DFT results

GeO, 2D form by DFT (PBE) => wavenumber of the lowest-lying optical phonon at the Brillouin zone centre (negative if imaginary) 92.69 1/cm
L12 MnPt₃ (Pm-3m, No. 221) by MACE-MPA-0 (machine-learned potential) => mean atomic volume 15.2 Å³/atom [measured: volume 14.80 Å³/atom (diffraction)]
rhombohedral MgZnGe₂O₆ (R3, No. 146) by DFT (PBEsol) => formation energy -1.98 eV atom⁻¹
HfGeO4 (I-4m2) by PET-OMat-S (machine-learned potential) => modulus of rigidity (Hill average) 57.71 GPa, Hill-averaged Young's modulus 155.9 GPa, elastic constant C11 299.7 GPa, elastic constant C12 101.6 GPa, elastic constant C13 131.9 GPa, elastic constant C33 236.8 GPa